DFT results

Formula & System & Functional & Cell volume per atom [Å³/atom] & measured \\
\hline
TiSi2-type TiGe2 & (001) plane strained biaxially by -0.5% & PBEsol & 15.4 & unstrained TiGe2 (Fddd): volume 15.97 Å³/atom (diffraction) \\